| compound | symmetry | system | method | remark | result | experiment |
|---|---|---|---|---|---|---|
| rhombohedral C5MoTa3V | R3m | - | LAK | doubtful: it includes the strain energy of another functional's geometry | formation energy from the elements -0.45 eV per atom | - |
| monoclinic I2LuNbP2 | Pm | - | MACE-MPA-0+D3(BJ) (machine-learned potential) | - | atomic volume 28.0 Å³ per atom | - |
| tetragonal KMgN2Sc | P-4m2 | - | PBE+rVV10L | - | elastic modulus C13 9.98 GPa; elastic modulus C33 67.91 GPa; elastic modulus C44 3.75 GPa; isotropic Poisson ratio (VRH) 0.302 | - |
| ZnSnO3 | R32 | at 2.5 GPa | r²SCAN | - | electron effective mass m* 0.23 mₑ | - |
| Si2CGe | P3m1 | -1.5% biaxial strain in the (0001) plane | GGA-PBE | - | lattice parameter a 3.420 Å; lattice constant c 17.89 Å; crystal density 3.873 g/cm^3; mean distance to the closest neighbouring atom 2.055 Å; minimum first-shell distance around Ge 2.268 Å; maximum distance from Ge to its first-shell neighbors 2.403 Å | - |
| wurtzite InP | P63mc | - | HSE06+D3(BJ) | - | calculated direct band gap 1.579 eV | InP (P63mc): band gap 1.42 eV (nanostructure, 300 K, photoluminescence) |
| hexagonal InTe | P63/mmc | - | PBE+D3(BJ) | - | atomic volume 35.0 Å³ per atom | InTe (Fm-3m): volume 29.22 Å³/atom (diffraction) |
| α-MnTe | P63/mmc | -3% biaxial strain in the (0001) plane | LDA | - | atomic volume 20.8 Å³ per atom | unstrained MnTe (P63/mmc): volume 24.89 Å³/atom (diffraction) |
| cubic Se2Ta | Pa-3 | - | r2SCAN+rVV10 | - | atomic volume 21.3 Å³ per atom | Se2Ta (P63/mmc): volume 21.58 Å³/atom (diffraction) |
| Ta2Si | I4/mcm | +2% biaxial strain in the (100) plane | LDA | - | atomic volume 15.8 Å³ per atom | - |
| tetragonal Cd3SeTe2 | I-4m2 | [100] axis strained uniaxially by -1.2% | PET-OMAD-S (machine-learned potential) | - | strain energy 0.598 meV/atom; tension-positive uniaxial stress -0.501 GPa | - |
| rhombohedral CrO3Ti | R32 | under biaxial strain of +1% in the (0001) plane | GGA-PBE | - | lattice parameter a 5.041 Å; lattice constant c 13.97 Å; crystal density 4.790 g/cm^3; mean distance to the closest neighbouring atom 2.000 Å; minimum first-shell distance around Cr 1.988 Å; maximum distance from Cr to its first-shell neighbors 2.043 Å | - |
| trigonal ordered Cd0.5Zn0.5O | P3m1 | - | LDA | - | E − E(Pmc21) 43.29 meV/atom | - |
| Re2S4Se2V | - | 2D sheet, isotropic in-plane strain of +4% | GGA-PBE | doubtful | work function 4.32 eV | - |
| R8 Ge | R-3 | - | LDA | - | atomic volume 19.8 Å³ per atom | Ge (Fd-3m): volume 22.64 Å³/atom (298 K, diffraction) |
| orthorhombic BiNbO4 | Cmmm | under an applied pressure of 16 GPa | GGA-PBEsol | - | maximum distance from O to its first-shell neighbors 2.010 Å; ΔV/V -7.911 % | - |
| LaNbO4 | I41/a | at 6 GPa | r2SCAN+D3(BJ)-ATM | - | atomic volume 13.4 Å³ per atom | LaNbO4 (C2/c) at ambient pressure: volume 13.95 Å³/atom (diffraction) |
| trigonal Al4N2PSb | P3m1 | - | vdW-DF-cx | - | average DOS within approximately ±0.2 eV of the Fermi level 0.206 states/eV per atom | - |
| tetragonal perovskite O3PbV | - | under biaxial strain of +2.25% in the (001) plane | CHGNet 0.3.0 (machine-learned potential) | doubtful: it relaxed to a cell whose proportions differ from the given one's by over 8% | atomic volume 15.0 Å³ per atom | unstrained O3PbV (P4mm): volume 13.49 Å³/atom (293 K, diffraction) |
| ScInN2 | P3m1 | -2% biaxial strain in the (0001) plane | HSEsol | - | calculated direct band gap 2.465 eV | - |
| CeIr3B2 | P6/mmm | on the lattice of LuIr3B2 | GGA-PBEsol | - | net spin moment 0.07 μB per atom | - |
| rhombohedral ordered InSe0.5S0.5 | R3m | - | PBE+D3 | - | atomic volume 28.3 Å³ per atom | - |
| orthorhombic CrNb2Si6 | C222 | - | GGA-PBEsol | - | crystal density 5.535 g/cm^3; mean distance to the closest neighbouring atom 2.501 Å; lattice parameter a 4.625 Å; b lattice parameter 8.162 Å; lattice constant c 6.459 Å; ⟨d⟩ from the Nb site to its 10 NNs 2.652 Å | - |
| orthorhombic CSiSnTa | Pmm2 | under an applied pressure of 20 GPa | LDA | doubtful | Fermi velocity averaged over the Fermi surface 4.647 10⁵ m/s | - |